optB88-vdW predicts that Mo3WS4Te4 in P3m1, No. 156 has a calculated band gap of 0.00 eV.

PBE gives NiPdSi in P-62m, No. 189 (-1% biaxial strain in the (11-20) plane) a lattice constant a of 6.128 Å, a lattice constant c of 3.467 Å, a density of 8.447 g/cm³, a mean distance to the nearest neighbour of 2.370 Å, a shortest distance from Si to its first shell of neighbours of 2.320 Å and a longest distance from Si to its first shell of neighbours of 2.578 Å.

PET-MAD-S 1.6 (machine-learned potential) predicts that PbSi7C8 in P3m1 has a volume of 11.3 Å³ per atom.

Experiment gives Ga2O3 (R-3c) a smallest direct gap of 5.3 eV (α (corundum)). PBE0@PBE gives alpha-Ga2O3 a calculated smallest direct gap of 5.324 eV.

Experimentally, Al2O3 (hR10, R-3c) has a band gap of 8.7 eV (ceramic, >99% purity). PBE predicts that Al2O3 in C2/c has a calculated band gap of 4.72 eV.

PBE gives NiCoSi in F-43m, No. 216 a net moment of 0.45 μB per atom.

rSCAN predicts that SnTl2F6 in P-3m1, No. 164 has a calculated smallest direct gap of 4.675 eV.

Measurements on AlN (P63mc) find a shear modulus of 130.8 GPa and a Poisson's ratio of 0.25 (ceramic, hot-pressed). Measurements on AlN (hexagonal, P63mc) find a Young's modulus of 330 GPa. MACE-MPA-0 (machine-learned potential) gives B1 AlN a shear modulus (Hill average) of 222.4 GPa, a Young's modulus (Hill average) of 514.1 GPa, an elastic constant C11 of 445.2 GPa, an elastic constant C12 of 150.6 GPa, an elastic constant C44 of 293.2 GPa and a Poisson's ratio (Hill average) of 0.156.

In the lab, unstrained FeB (Pnma) shows an ordered moment of 1.1 μB (for Fe, 4 K, magnetisation). PBEsol gives FeB in Pnma, No. 62 (+0.5% uniaxial strain along [001]) a density of states within about 0.2 eV of the Fermi level of 0.796 states/eV per atom, a spin polarisation near the Fermi level of -77.30 %, a largest spin moment on one atom of 1.162 μB, an energy relative to the unstrained cell of 0.270 meV/atom and a uniaxial stress, positive in tension of 2.054 GPa.

PBEsol gives PbGeCSi in Pm, No. 6 (+1.5% biaxial strain in the (001) plane, other dimensions held) a mean distance to the nearest neighbour of 2.093 Å, a shortest distance from Ge to its first shell of neighbours of 2.373 Å and a longest distance from Ge to its first shell of neighbours of 2.505 Å.

PET-MAD-S 1.6 (machine-learned potential) predicts that In4ISe2S in Cm, No. 8 has a volume of 30.7 Å³ per atom.

r²SCAN predicts that SrPbZr2O6 in I-42m (remark: doubtful) has a mean electron mass of 0.51 electron masses.

PBEsol predicts that WNb3O8 in Cmmm, No. 65 has an energy of formation of -2.44 eV per atom.

r²SCAN predicts that SnPbK2F6 in P4/mmm, No. 123 has a density of 4.081 g/cm³, a mean distance to the nearest neighbour of 2.529 Å, a lattice constant a of 4.729 Å, a lattice constant c of 9.428 Å and a mean distance from the K site to its 12 nearest neighbours of 3.341 Å.

PET-MAD-S 1.6 (machine-learned potential) gives Ga3Ir2La2Sb3 in Cm, No. 8 (+1% biaxial strain in the (001) plane) a volume of 23.1 Å³ per atom.

PBE gives zinc-blende AlP in F-43m, No. 216 (+1.5% uniaxial strain along [001]) an energy relative to the unstrained cell of 1.249 meV/atom and a uniaxial stress, positive in tension of 1.326 GPa.

MACE-MPA-0 (machine-learned potential) gives TiMg2GeO6 in R3, No. 146 a shear modulus (Hill average) of 82.34 GPa, a Young's modulus (Hill average) of 210.4 GPa, an elastic constant C11 of 311.5 GPa, an elastic constant C12 of 128.8 GPa, an elastic constant C13 of 76.35 GPa and an elastic constant C33 of 252.3 GPa.

As measured, Rh (Fm-3m) has a volume of 13.75 Å³/atom (diffraction). MS2 predicts that face-centered cubic Rh has a volume of 13.7 Å³ per atom.

PET-OMat-S (machine-learned potential) gives Zr2Mo5CrN8 in P2/m an energy of formation of -0.68 eV per atom.

revTPSS predicts that Ti2Hf3Ge3 in P63/mcm, No. 193 has a density of states within about 0.4 eV of the Fermi level of 0.540 states/eV per atom.

PBE+D3(BJ) gives SnGeO4 in I-4m2 (+1.2% uniaxial strain along [001]) a calculated band gap of 0.70 eV.

PBE predicts that ScInN2 in P4/mmm has a calculated smallest direct gap of 0.654 eV.

PBEsol predicts that AlBP2 in P-4m2 has a density of 2.636 g/cm³, a mean distance to the nearest neighbour of 2.111 Å, a lattice constant a of 3.470 Å, a lattice constant c of 5.217 Å and a mean distance from the P site to its 4 nearest neighbours of 2.178 Å.

PBEsol gives Nb2Zr2CN in P4mm a volume of 14.8 Å³ per atom.